Calculated properties

crystal, symmetry, system, theory, remark, result, experiment
Ca2PdNiZn, Imm2, +1.5% biaxial strain in the (001) plane, DFT-r2SCAN, -, lattice constant a 4.245 Å; lattice parameter b 8.872 Å; cell parameter along the c axis 5.422 Å; crystal density 5.052 g/cm^3; mean distance to the closest neighbouring atom 2.702 Å; minimum distance from Pd to its nearest neighbors 2.610 Å, -
monoclinic wolframite-type WCuO4, -, +2% biaxial strain in the (010) plane, DFT-HSE06, not the ground state, lattice constant a 4.827 Å; crystal density 7.655 g/cm^3, unstrained WCuO4 (P-1): density 7.5 g/cm³ (298 K)
tetragonal Al3PAs2, "I-4m2, tetragonal", at 2 GPa, DFT-r2SCAN, -, lattice constant a 3.936 Å; cell parameter along the c axis 16.67 Å; crystal density 3.365 g/cm^3; mean distance to the closest neighbouring atom 2.400 Å; minimum distance from P to its nearest neighbors 2.373 Å; first-shell P bond distance (max.) 2.373 Å, -
orthorhombic RuTa5, "Cmmm, orthorhombic", +1.5% uniaxial strain along [100], DFT-r2SCAN, -, lattice constant a 4.719 Å; lattice parameter b 13.66 Å; cell parameter along the c axis 3.206 Å; crystal density 16.17 g/cm^3; mean distance to the closest neighbouring atom 2.757 Å; minimum distance from Ru to its nearest neighbors 2.725 Å, -
cubic CuNiTe, "F-43m, cubic", -, DFT-r2SCAN, -, lattice constant a 5.825 Å; crystal density 8.394 g/cm^3; mean distance to the closest neighbouring atom 2.522 Å, -
alpha-PtTi, -, -, DFT-r2SCAN, -, lattice constant a 4.602 Å; lattice parameter b 2.761 Å; cell parameter along the c axis 4.853 Å; crystal density 13.09 g/cm^3; mean distance to the closest neighbouring atom 2.739 Å; minimum distance from Ti to its nearest neighbors 2.739 Å, "a = 4.592, b = 2.761, c = 4.838 Å (powder, on the paper's own axes)"
orthorhombic ZnNa2SiS2Se2, "Fmm2, orthorhombic", +1.2% biaxial strain in the (010) plane, DFT-r2SCAN, -, lattice constant a 7.629 Å; lattice parameter b 7.714 Å; cell parameter along the c axis 13.41 Å; crystal density 3.043 g/cm^3; mean distance to the closest neighbouring atom 2.366 Å; minimum distance from Si to its nearest neighbors 2.153 Å, -
HfPbSe3Te, P3m1, +1.6% biaxial strain in the (0001) plane, r2SCAN+D3(BJ), -, lattice constant a 3.966 Å; cell parameter along the c axis 12.56 Å; crystal density 7.282 g/cm^3; mean distance to the closest neighbouring atom 2.791 Å; minimum distance from Se to its nearest neighbors 2.686 Å; first-shell Se bond distance (max.) 2.822 Å, -
coloradoite (HgTe), -, -, DFT-r2SCAN, -, lattice constant a 6.579 Å; crystal density 7.655 g/cm^3; mean distance to the closest neighbouring atom 2.849 Å; minimum distance from Hg to its nearest neighbors 2.849 Å; first-shell Hg bond distance (max.) 2.849 Å, "a = 6.429 Å (sphalerite, 298 K), density 8.0855 g/cm³ (sphalerite, 298 K, X-ray density)"
monoclinic CaH4O2Br2, "C2/m, monoclinic", -, DFT-HSE06, -, lattice constant a 9.859 Å; lattice parameter b 9.244 Å; cell parameter along the c axis 4.281 Å; crystal density 2.223 g/cm^3; mean distance to the closest neighbouring atom 1.438 Å; angle β between the conventional lattice vectors a and c 115.4 °, -
CdHg3Te4, I-42m, at 3 GPa, DFT-r2SCAN, -, lattice constant a 6.430 Å; cell parameter along the c axis 12.86 Å; crystal density 7.646 g/cm^3; mean distance to the closest neighbouring atom 2.781 Å; minimum distance from Te to its nearest neighbors 2.778 Å; first-shell Te bond distance (max.) 2.787 Å, -
weberite-type TaLa3O7, -, -2% uniaxial strain along [010], DFT-r2SCAN, -, lattice constant a 11.28 Å; lattice parameter b 7.428 Å; cell parameter along the c axis 7.783 Å; crystal density 7.230 g/cm^3; mean distance to the closest neighbouring atom 2.153 Å; minimum distance from Ta to its nearest neighbors 1.988 Å, -
tetragonal In2VNb5, "I4/mmm, tetragonal", -, DFT-r2SCAN, -, lattice constant a 4.759 Å; cell parameter along the c axis 12.92 Å; crystal density 8.454 g/cm^3; mean distance to the closest neighbouring atom 2.829 Å, -
monoclinic ZrLi2KCsSe4, "P2, monoclinic", -1% uniaxial strain along [100], DFT-r2SCAN, -, lattice constant a 6.275 Å; lattice parameter b 6.316 Å; cell parameter along the c axis 7.543 Å; crystal density 3.546 g/cm^3; mean distance to the closest neighbouring atom 2.791 Å; minimum distance from K to its nearest neighbors 3.540 Å, -
Hf2PTe2, C2/m, -, r2SCAN+D3(BJ), -, lattice constant a 6.573 Å; lattice parameter b 3.798 Å; cell parameter along the c axis 10.11 Å; crystal density 8.671 g/cm^3; mean distance to the closest neighbouring atom 2.714 Å; average distance between P and its 6 nearest neighbours 2.612 Å, -
trigonal Zn2MgSrGe2, "P-3m1, trigonal", -, DFT-r2SCAN, -, lattice constant a 4.269 Å; cell parameter along the c axis 7.906 Å; crystal density 5.163 g/cm^3; mean distance to the closest neighbouring atom 2.681 Å, -